| formula | symmetry | case | method | remark | result | experimental value |
|---|---|---|---|---|---|---|
| Ta12Cu3Ni | I4/mmm | - | r2SCAN+rVV10 | - | volume 16.3 Å³ per atom | - |
| Ti4TaCrGe4 | P3m1 | - | r2SCAN | - | theoretical band gap 0.00 eV | - |
| C29H23OP | Cc | at 1 GPa | HSE06+D3(BJ) | - | lowest optical phonon at the zone centre (negative if imaginary) 33.83 cm⁻¹ | - |
| Ca2TeCl2 | P-3m1 | - | HSE06+D3(BJ) | - | theoretical smallest direct gap 4.163 eV | - |
| C6H14Cl2N2O2Zn | P-1 | at 3 GPa | r2SCAN+D3(BJ) | - | theoretical band gap 4.52 eV | - |
| TiS2 | R-3m | at 4 GPa | r2SCAN | - | density of states within about 0.2 eV of the Fermi level 0.119 states/eV per atom | - |
| Cr5Ir | P4/mmm | - | PBEsol+SOC | - | net moment 0.11 μB per atom | - |
| Cd3HgZn6S10 | Pm | - | PET-MAD-S 1.6+D3(BJ) (machine-learned potential) | - | volume 21.5 Å³ per atom | - |
| Zn3In2Se6 | R3 | - | TASK | - | mean electron mass 0.21 electron masses | - |
| calcite-type InBO3 | - | +1% [1-100] uniaxial strain | r2SCAN | - | volume 10.6 Å³ per atom | unstrained InBO3 (R-3c): volume 10.36 Å³/atom (296 K, diffraction) |
| Mg2Y2O5 | P6_3/mmc | same cell size and shape as Mg2Sc2O5 | mTASK | doubtful | hole mass (harmonic mean over directions) 1.448 m_e | - |
| Ni9AuSi2 | P4/mmm | - | PBEsol+SOC | - | density of states within about 0.4 eV of the Fermi level 1.144 states/eV per atom; largest spin moment on one atom 0.167 μB; largest orbital moment on one atom, in size 0.012 μB | - |
| PbHg4S3Te2 | I4/mmm | - | HSE06 | - | density of states within about 0.2 eV of the Fermi level 0.241 states/eV per atom | - |
| BaGa2Te4 | Cccm | same cell size and shape as SrGa2Te4 | AM05 | - | theoretical band gap 0.41 eV | - |
| Pb3CdSnS5 | R3m | - | AK13 | - | mean electron mass 0.32 electron masses | - |
| Pt4Rh | I4/m | - | SevenNet-l3i5 (machine-learned potential) | - | elastic constant C44 87.20 GPa; Poisson's ratio (Hill average) 0.379; longitudinal speed of sound in a polycrystal 4.115 km/s; transverse speed of sound in a polycrystal 1.818 km/s; elastic Debye temperature 245.5 K | - |
| Ni2P | I4/mcm | - | r2SCAN | - | energy of formation -0.28 eV per atom | Ni2P (P-62m): formation enthalpy -44 kcal/mol (298 K) |
| C2H8N2 | P2_1/c | P = 1 GPa | LDA | - | mean electron mass 0.64 electron masses | - |
| LiCd2InSe4 | I-42m | +3% biaxial strain in the (001) plane | HSE06 | - | volume 28.2 Å³ per atom | - |
| Ni5GaSe2 | I4/mmm | -2% (001) biaxial strain | PBEsol+DMFT | - | largest lasting moment of a d shell in the paramagnet 0.084 μB; largest instantaneous moment of a d shell 1.024 μB; mass enhancement of the quasiparticles 1.397 | - |
| Nb3AlN2 | P6_3/mmc | - | r2SCAN | - | lattice constant a 3.087 Å; lattice constant c 19.09 Å; density 7.036 g/cm³; mean distance to the nearest neighbour 2.293 Å; shortest distance from Nb to its first shell of neighbours 2.173 Å; longest distance from Nb to its first shell of neighbours 2.190 Å | - |
| HgCu5 | Amm2 | - | PBEsol | without LO-TO splitting | top optical phonon 227 cm⁻¹ | - |
| WGe2 | P6_222 | - | PET-OMAD-S (machine-learned potential) | - | volume 14.9 Å³ per atom | - |
| Ag2Al | Cmmm | +0.5% [010] uniaxial strain | PBEsol | - | density of states within about 0.2 eV of the Fermi level 0.259 states/eV per atom | - |
| Hg3STe2 | Imm2 | - | LDA | doubtful: it includes the strain energy of another functional's geometry | energy of formation -0.12 eV per atom | - |
| O'3-NaNiO2 | C2/m | - | r2SCAN+rVV10 | - | largest spin moment on one atom 0.847 μB | ordered moment 1 μB (monoclinic Jahn-Teller distorted layered structure, powder, for Ni, neutron diffraction) |
| InAlPAs | Cm | - | vdW-DF2 | doubtful: it includes the strain energy of another functional's geometry | energy of formation -0.43 eV per atom | - |
| Pt2Ni2GeSi | P4mm | - | MACE-MPA-0 (machine-learned potential) | without LO-TO splitting | top optical phonon 397 cm⁻¹ | - |
| ScCoF6 | R-3 | same cell size and shape as TlCoF6 | LDA | doubtful: the average over energy may be far from the value at the Fermi level itself, and can even change the other way | density of states within about 0.2 eV of the Fermi level 0.921 states/eV per atom | - |
| CuMoO4 | C2/c | - | rVV10 | - | bulk modulus 65 GPa | CuMoO4 (α, P-1): bulk modulus 62 GPa (powder, third-order Birch-Murnaghan fit, B0' = 5.1, high-pressure XRD) |
| TaW3SSe7 | P3m1 | -1.5% uniaxial strain along [11-20] | vdW-DF-cx | - | theoretical band gap 0.00 eV | - |
| CoRh4 | I4/m | same cell size and shape as IrRh4 | PBEsol+SOC | - | density of states within about 0.2 eV of the Fermi level 1.490 states/eV per atom; largest spin moment on one atom 1.752 μB; largest orbital moment on one atom, in size 0.091 μB | - |